Calculated properties

r2SCAN predicts that the (001) facet of melilite-type Ca2ZnSi2O7 has a surface energy σ of 1.11 J/m².

r2SCAN predicts that tetragonal perovskite rubidium tantalate (#99) has an atomic volume of 13.3 Å3/atom. In the lab, RbTaO3 (C2/m) shows a volume of 16.53 Å³/atom (diffraction).

PBEsol ΔSCF gives Na2CaP4O12 (#125) a Stokes shift ΔS for Ce³⁺ ions of 0.09 eV.

r2SCAN gives Sc2O2Te (#164) a ρ of 5.22 g/cc, a formation energy ΔEcp relative to the most competing phases of 111 meV per atom, an energy of cohesion of 6.14 eV per atom and a D(EF) of 0.05 per eV per atom.

PBE predicts that CsPt2Si2 (I4/mmm) has a net spin moment of 0.00 Bohr magnetons per atom.

PBE predicts that Li2Ir (#191) has an atomic volume of 13.4 Å3/atom.

r2SCAN gives the (410) facet of Li2BaO2 (#62) a valence band maximum below the vacuum level of 3.50 eV.

r²SCAN+rVV10 gives LaRhSi2 (#63) an atomic volume of 19.2 Å3/atom.

Our DFT code (PBEsol) predicts that Si: silicon with 1 As, 2 N and 1 H added, in charge state +1, structure f458e0 has a relative energy (starting structure = 0) of -0.64 eV.

r2SCAN predicts that the (102) facet of BaNiC2 (#38) (spin-restricted) has a surface energy σ of 0.65 J/m².

VASP (PBE-MBD) gives the calculated SiF2I(CN) structure a magnitude of the lattice energy of 46.3 kJ/mol and a molar volume Vm of 84.4 cm³/mol.

r²SCAN+rVV10 gives Te2I (ditellurium iodide) (#129) a depth of the highest occupied state below the vacuum level in an isolated layer of 5.77 eV, a vacuum-level shift from one side of a freestanding layer to the other of 0.00 eV, a calculated band gap shift of the free-standing single layer relative to the bulk of 0.00 eV and an areal magnetization of an isolated monolayer of 0 μB per nm².

PBE gives NpAuPb (#216) a formation enthalpy of -0.05 eV per atom.

HSE06 predicts that Al2TeSe2 (Cmc21) has a calculated Eg^dir of 2.81 eV.

PBE gives the (0001) surface of SrCu2Ga (R-3m) a surface energy σ of 0.73 J/m².

PBEsol predicts that BaTa2O3(AsO4)2 (#155) has a net spin moment of 0.00 Bohr magnetons per atom.

r²SCAN+U gives a neutral oxygen vacancy (V_{O}) in Ba2FeO4 (#139) a net magnetic moment of the vacancy supercell relative to the pristine supercell of 2 μ_B.

HSE (33% exact exchange) with PBEsol spin-orbit shift predicts that ZnTe containing 10^18.85 P atoms/cm³, grown at 1000 °C and anion richness 0.7 (0 = anion-poor, 1 = anion-rich) has an EA − EV of 0.0447 eV.

Our DFT code (r²SCAN) gives AlAs containing 10^19.5 Be atoms/cm³, grown at 900 °C and anion richness 0.65 (0 = anion-poor, 1 = anion-rich) (remark: in holes, at the solubility limit) a log10 of the doping limit in cm⁻³ of 20.00.

VASP (PBEsol) gives beryllium-doped AlN with a dopant concentration of 10^19 cm⁻³, grown at 700 °C with anion share 1 and a hydrogen partial pressure of 10^0 bar (remark: hydrogen from H2 or its compound with the anion, whichever gives it the lower chemical potential) an EA − EV of 0.234 eV.

r2SCAN gives PbErBiO4 (#84) (remark: 4f moments left out) a net spin moment of 0.00 Bohr magnetons per atom.

r2SCAN predicts that NdB3O6 (neodymium metaborate) (#15) has an ε_STH − ε_VBM of 1.94 eV and a self-trapping energy of the hole polaron of 0.61 eV.

r2SCAN predicts that SrIF (strontium fluoroiodide) (#62) has an optical dielectric constant calculated with r2SCAN of 3.21.

r2SCAN gives LaAuBi (#216) a formation enthalpy of -0.85 eV per atom.

PBEsol gives Sb in Ir at 800 °C and +0.5 GPa (remark: positive pressure is hydrostatic tension) an E_bind(sol–vac) of 0.683 eV, a ΔV_rel(solute) of 5.04 Å^3 and a jump-rate prefactor of 2.22 THz.

r²SCAN+rVV10 predicts that KLi5O3 (#129) has a net spin moment of 0.00 Bohr magnetons per atom.

HSE with spin-orbit coupling, exact exchange interpolated by composition predicts that AlIn3Sb4 deformed to −2% strain has a height of the lowest X or L conduction-band minimum of 0.248 eV.

r²SCAN+rVV10 gives GaOCl (gallium oxychloride) (#59) a formation enthalpy of -1.80 eV per atom.

r²SCAN+rVV10 gives cubic antiperovskite Ca3AsN a ρ of 3.30 g/cc and an energy of cohesion of 4.22 eV per atom.

r²SCAN+rVV10 gives the (0001) facet of TlLaTeSe (#156) (differently terminated) a surface energy σ of 0.41 J/m².

r2SCAN gives Pd2Ga (#62) a ρ of 10.71 g/cc, a formation energy ΔEcp relative to the most competing phases of -35 meV per atom, an energy of cohesion of 4.32 eV per atom and a D(EF) of 0.40 per eV per atom.

PBEsol predicts that Ba2PdH2 (I4/mmm) has a formation enthalpy of -0.48 eV per atom.